DFT results

DD-r²SCANH with spin-orbit coupling gives AlSiSe3 [R-3, rhombohedral] a DD-r2SCANH minimum direct gap minus fundamental gap of 0.33 eV.

r2SCAN meta-GGA predicts that Y3ZrPd12 [P4/mmm] has a r2SCAN resistivity of a square wire of width 8 nm at 300 K, including any spin-orbit correction of 18.4 uOhm cm, an electron mean free time in the Drude model at 300 K of 36.3 fs, a Ziman resistivity ρ_e-ph at T = 77 K (r²SCAN plus SOC correction, if any) of 1.42 uOhm cm, an intraband plasma energy at the r2SCAN level of 3.98 eV, a temperature coefficient of the phonon-limited resistivity at 300 K (r2SCAN, with any spin-orbit correction) of 0.356 % per K and a resistivity along the most resistive direction divided by that along the least resistive (r²SCAN, any spin-orbit correction included) of 1.00.

r2SCAN meta-GGA gives Pm6CdIn5 [Immm] a volume of 28.2 Å³ per atom.

r²SCAN+rVV10 predicts that the (110) surface of Sn2TeS [P21/m] has a specific surface energy of 0.40 J m⁻².

r2SCAN meta-GGA predicts that Ag2PtF6 (silver platinum fluoride) [P-31m, trigonal] has a calculated electronic band gap of 2.05 eV.

r2SCAN meta-GGA predicts that Mn3B (manganese boride) [Cmcm, orthorhombic] has a maximum local moment m_max of 2.94 μ_B, a magnetic polarization J of 0.00 T, an abs((N_↑ − N_↓)/(N_↑ + N_↓)) at E_F of 0.00 % and an energy advantage of parallel spin alignment over the best alternative arrangement of -215 meV per magnetic atom.

r²SCAN with independent particles and HSE06's gap gives Na2WO4 (sodium tungsten oxide) [Fd-3m, cubic] (gap: HSE06, wavelength: 589, thickness: 500) a spread in the absorption edge across light polarizations of 0.00 eV, an α at λ = 589 nm of 0.00 per μm, a photovoltaic efficiency limit for an absorber thickness of 500 nm of 0.0 %, an ion-clamped dielectric constant within the independent-particle approximation (IPA) of 3.22 and an Abbe no. of 40.2.

BSE on r²SCAN gives Cs2SrP2O7 [C2/c, monoclinic] a linear dichroism at the P 1s absorption edge of 1.06 Mb and a Bethe-Salpeter exciton binding energy E_b of the first P 1s absorption peak of 1.1 eV.

DFT (PBEsol) gives Sr2NiSi (strontium nickel silicide) [R3m, rhombohedral] a magnetization M of 0.00 μ_B/atom.

r²SCAN+rVV10 predicts that pyrochlore Y2Ti2O7 has a compression modulus of 207 GPa. When Y2Ti2O7 (Fd-3m) is measured, the bulk modulus is 170.7 GPa (single crystal, resonant ultrasound spectroscopy).

r2SCAN meta-GGA gives Nb2In4C5 [R-3m] a formation energy from the elements of 0.59 eV atom⁻¹.

HSE06 hybrid DFT predicts that Mg2VN3 (magnesium vanadium nitride) [Cmc21, orthorhombic] has a magnetization M of 0.00 μ_B/atom.

r2SCAN meta-GGA gives La2CoGaO6 (lanthanum cobalt gallium oxide) [R-3, rhombohedral] a volume of 11.4 Å³ per atom.

phonons at Γ and the response to a field (r²SCAN+rVV10) gives ZrSnSe4 (zirconium tin selenide) [Imm2, orthorhombic] a static relative permittivity supplied to AMSET of 18.9 and an effective polar-mode energy E_po of 19 meV.

r2SCAN meta-GGA gives Ti3IrO (titanium iridium oxide) [Cmcm, orthorhombic] a mass density of 8.71 g cm⁻³, an E_hull (compound itself excluded from the hull) of 0 meV/atom, a crystal binding energy relative to isolated atoms of 6.39 eV atom⁻¹ and a D(E_F) of 0.66 per eV per atom.

Boltzmann equation in PET-OMat, on a structure that the potential relaxed and DFT didn't gives NaGd2Te3 (sodium gadolinium telluride) [Immm, orthorhombic] (temperature: 300) (remark: without scattering by electrons or spins; metallic, and in good metals electrons carry most of the heat; the lattice part leaves out scattering by electrons, so may be too high) a mean LTC at 300 K (phonon Boltzmann equation, machine-learned force field) of 5.30 W m⁻¹ K⁻¹, a κ_L along the highest-κ_L direction (BTE, MLIP, 300 K) of 7.22 W m⁻¹ K⁻¹, a min. principal κ_L (300 K, BTE, MLIP) of 3.51 W m⁻¹ K⁻¹, a κ_ph anisotropy ratio (max/min, 300 K, MLFF + BTE) of 2.06, a Tr(κ_L)/3 of the isotope-pure crystal at 300 K from the phonon Boltzmann equation with an ML interatomic potential of 5.37 W m⁻¹ K⁻¹ and a κ_ph(300 K) along a from Boltzmann transport with a machine-learned force field of 5.16 W m⁻¹ K⁻¹.

HSE06 hybrid DFT gives PmAg3Te3 (promethium silver telluride) [R-3, rhombohedral] (remark: 4f moments left out) a magnetization M of 0.00 μ_B/atom.

r2SCAN meta-GGA gives HfTi2Ge (hafnium titanium germanide) [Cmcm, orthorhombic] a mass density of 8.16 g cm⁻³, an E_hull (compound itself excluded from the hull) of -1 meV/atom, a crystal binding energy relative to isolated atoms of 5.48 eV atom⁻¹ and a D(E_F) of 0.69 per eV per atom.

r2SCAN meta-GGA predicts that MgBeSi2P4 [I-4, tetragonal] has a lattice thermal conductivity along the a axis at 300 K from the Boltzmann transport equation with r2SCAN of 35.91 W m⁻¹ K⁻¹, a lattice thermal conductivity along the b axis at 300 K (BTE, r2SCAN) of 35.91 W m⁻¹ K⁻¹, a phonon thermal conductivity along the c axis at 300 K from r2SCAN Boltzmann transport calculations of 37.09 W m⁻¹ K⁻¹, a phonon mean-free-path at a normalised accumulated thermal conductivity of 0.5 at 300 K (Peierls–Boltzmann equation, r²SCAN) of 205.3 nm, an isotropic average of the lattice thermal conductivity tensor at 300 K without isotopic disorder (phonon Boltzmann equation, r2SCAN meta-GGA) of 37.30 W m⁻¹ K⁻¹ and a 4-phonon to total scattering rate ratio τ_4ph⁻¹/τ_tot⁻¹ for heat-carrying modes at 300 K (r2SCAN) of 6 %.

r²SCAN+rVV10 predicts that Cd4Te2SeS [I-4, tetragonal] has a formation energy from the elements of -0.62 eV atom⁻¹.

HSE06 hybrid DFT gives CdAlSbSe [R3m, rhombohedral] a calculated minimum direct band gap of 1.24 eV.

Boltzmann equation in r²SCAN predicts that GaAl3N4 [Pm] has a relative coherence contribution to the lattice thermal conductivity at 300 K (BTE, r2SCAN) of 0.00 %, a κ_L anisotropy (max/min) at 300 K from the r²SCAN phonon BTE of 1.42, a lowest principal lattice thermal conductivity at 300 K from the phonon Boltzmann equation with r2SCAN force constants of 123.05 W m⁻¹ K⁻¹, a mean fractional phonon linewidth ⟨Γ/ω⟩ at T = 300 K from r²SCAN of 0.2 % and an average lattice thermal conductivity at 300 K from the Boltzmann transport equation with r2SCAN of 142.88 W m⁻¹ K⁻¹.

DFT (PBEsol) predicts that Ag2SiO3 [P212121, orthorhombic] has a compression modulus of 99 GPa.

r2SCAN meta-GGA predicts that Rb2PtC2 (rubidium platinum carbide) [P-3m1, trigonal] has a mass density of 4.93 g cm⁻³, an E_hull (compound itself excluded from the hull) of -50 meV/atom and a crystal binding energy relative to isolated atoms of 4.64 eV atom⁻¹.

r2SCAN meta-GGA predicts that an intermetallic Mn3Rh13(111) slab [Im-3m, cubic] has a specific surface energy of 2.05 J m⁻².

HSE06 hybrid DFT gives AgAlSeS [I212121, orthorhombic] a HSE06 hole complexity factor of 1.3, a m_h* in the lightest direction (HSE06) of 1.23 m0, a m_h* in the heaviest direction (HSE06) of 1.68 m0, a HSE06 minimum direct VB1–VB2 splitting near the VBM of 0.11 eV, an assured hole Fermi surface complexity factor (HSE06) of 1.2 and an assured hole DOS mass m_dh calculated with the HSE06 hybrid functional of 1.47 m0.

r2SCAN meta-GGA predicts that Li5Cu2Ni3O10 (lithium copper nickel oxide) [P-1, triclinic] has a maximum local moment m_max of 0.99 μ_B and an energy advantage of parallel spin alignment over the best alternative arrangement of -6 meV per magnetic atom.

r2SCAN meta-GGA predicts that Sc2CuSi3 (scandium copper silicide) [P6/mmm, hexagonal] has a mass density of 3.99 g cm⁻³, an E_hull (compound itself excluded from the hull) of 31 meV/atom, a crystal binding energy relative to isolated atoms of 4.95 eV atom⁻¹ and a D(E_F) of 0.35 per eV per atom.

r2SCAN meta-GGA gives Cs2PtC2 [P-3m1] a formation energy from the elements of -0.16 eV atom⁻¹.

r²SCAN+DMFT at 600 K with no U on the anions, paramagnetic, at long wavelengths gives NaMnAs (sodium manganese arsenide) [P4/nmm, tetragonal] (double counting: following, bands: r2scan, kelvin: 600, wavelength: 5000) a zero-frequency electronic refractive index n(0) within DMFT of 2.92.

HSE06 hybrid DFT gives SrAl2SiO3N2 [P212121] a volume of 12.5 Å³ per atom.

HSE06+D3 gives Ba2CaC6O6N6 [R-3, rhombohedral] a calculated electronic band gap of 6.08 eV.